First-principles data

With r²SCAN, we obtain for CoHf₅In₂ (I4/mcm, no. 140) a formation energy of -0.22 eV per atom.

Calculations on LuHfSbO6 (P-31c) with r2SCANh yield a volume of 12.3 Å³ per atom.

With r2SCAN+U, we obtain for alpha-bismuth ferrite a volume of 12.5 Å³ per atom. As measured, it has a volume of 12.47 Å³/atom (295 K, diffraction).

Calculations on Cs₂F₆LiSc (Fm-3m, no. 225) with HSE yield a net magnetic moment of 0.00 μB per atom.

With r²SCAN, we obtain for BiKO₂ (C2/c, no. 15) a volume of 19.1 Å³ per atom. Experiment gives it a volume of 18.92 Å³/atom (diffraction).

Calculations on Re2TcO8Cl2 (P-1) with r2SCAN+rVV10 yield a volume of 17.2 Å³ per atom.

With r²SCAN, we obtain for BaFeIO₆ (P312, no. 149) a calculated least direct gap of 1.56 eV.

Calculations on LaTiO2N (P-3m1) with r²SCAN yield a calculated band gap of 1.24 eV.

With r²SCAN, we obtain for CDyRh₃ (Pm-3m, no. 221) a bulk modulus of 217 GPa.

With GGA-PBE, we obtain for HoCo2Ge2 (I4/mmm) a formation energy of -0.60 eV per atom.

Calculations on FeGeNi₆ (Fm-3m, no. 225) with r²SCAN yield a largest atomic moment of 3.25 μB, a magnetisation of 0.81 T, a size of the spin polarisation at Fermi level of 55 % and a lead of parallel spins over the best other order of 34 meV per magnetic atom.

Calculations on FeGa₂Se₄ (I-4, no. 82) with r²SCAN yield a calculated band gap of 0.58 eV.

With GGA-PBE, we obtain for Ni3In (P63/mmc) a largest atomic moment of 0.21 μB, a magnetisation of 0.12 T, a size of the spin polarisation at Fermi level of 69 % and a lead of parallel spins over the best other order of 1 meV per magnetic atom.

Calculations on Ni2FeO3F (C2/m) with r2SCAN+U+rVV10 yield a largest atomic moment of 3.95 μB, a magnetisation of 0.81 T and a lead of parallel spins over the best other order of -73 meV per magnetic atom.

With HSEsol, we obtain for Cl₆CsInSn (P2₁2₁2₁, no. 19) a calculated least direct gap of 4.51 eV, a calculated band gap with spin-orbit coupling of 4.48 eV, a density of 3.51 g/cm³ and an energy above competing phases of 6 meV/atom.

With r2SCAN+rVV10, we obtain for CuRbS₃Zr (Cmcm, no. 63) a density of 4.19 g/cm³, an energy above competing phases of -123 meV/atom and a cohesive energy of 4.87 eV/atom.

Calculations on Co3O4 (I-4) with r2SCAN+U yield a density of 4.34 g/cm³ and an energy above competing phases of 269 meV/atom. When Co3O4 (spinel, Fd-3m) is measured, the density is 6.17 g/cm³ (X-ray density).

Calculations on beta-CoCsO₂ with PBEsol+DMFT at 600 K yield a magnetic ions' share of the states at the poorer edge of that gap of 83 %.

With PBEsol+DMFT at 600 K, paramagnetic, we obtain for Li3Ni2AlO6 (C2/m) (double counting: following, kelvin: 600) a paramagnet's largest lasting local moment along one axis by DMFT of 1.0 μB and a largest instantaneous local moment along one axis by DMFT of 1.35 μB.

With HSE, we obtain for alpha-sodium manganese dioxide a net magnetic moment of 0.00 μB per atom.

With r2SCAN+U, we obtain for Cr₂LiO₄ (C2/c, no. 15) a density of 4.21 g/cm³.

With r²SCAN, we obtain for Eu₂HfO₅ (Imm2, no. 44) a density of 8.24 g/cm³, an energy above competing phases of 40 meV/atom and a cohesive energy of 6.50 eV/atom.

With HSE, we obtain for Cs₂F₅HV₂ (Amm2, no. 38) a calculated least direct gap of 4.08 eV and a density of 4.10 g/cm³.

With r2SCAN+rVV10, we obtain for AgAlS₂ (silver aluminum sulfide) (P3m1, no. 156) a bulk modulus of 88 GPa.